First-principles data

r2SCAN+U run on CaCu3HfTc3O12 (R-3, rhombohedral) finished: largest atomic moment = 1.63 μB, magnetisation = 0.32 T
r2SCAN+U run on Cu7GaCr6O14 (R-3, rhombohedral) finished: volume = 10.9 Å³/atom
HSE06 run on Zn2Ga3MoO8 (P4322) finished: volume = 10.6 Å³/atom
r2SCAN+U run on Cr2ReO6 (P42/mnm, tetragonal) finished: shear modulus = 121 GPa, Young's modulus = 310 GPa
r2SCAN+U run on NiFe2SiO6 (Cmme, orthorhombic) finished: largest atomic moment = 3.95 μB, magnetisation = 0.00 T, lead of parallel spins over the best other order = -124 meV per magnetic atom
r2SCAN run on RbAg(NO3)F (P-6m2, hexagonal), (11-20) face finished: ionization energy = 5.17 eV
r2SCAN+rVV10 run on VBi3 (Cmce, orthorhombic) finished: calculated band gap = 0.00 eV
r2SCAN run on FeIr3 (P63/mmc) finished: energy of formation = -0.07 eV/atom
r2SCAN+DMFT at 600 K with a fixed double counting run on Co4Rh5Be3 (P4/mmm, tetragonal), double counting: fixed, bands: r2scan, kelvin: 600 finished: magnetic ions' share of the states at the poorer edge of the gap by DMFT, taken as 0 if there is no gap or a wide band sets it = 0.00 %
r2SCAN+rVV10 run on PO2 (Pnma) finished: bulk modulus = 48 GPa
HSE06 run on Mn3WO6 (R-3) finished: largest atomic moment = 4.15 μB, magnetisation = 0.00 T, lead of parallel spins over the best other order = -21 meV per magnetic atom; vs measured: Mn3WO6 (Ni3TeO6-type, R3): ordered moment 4.4 μB (for Mn, 5 K, neutron powder diffraction)
r2SCAN run on Ti3O (P63/mmc, hexagonal) finished: calculated band gap = 0.00 eV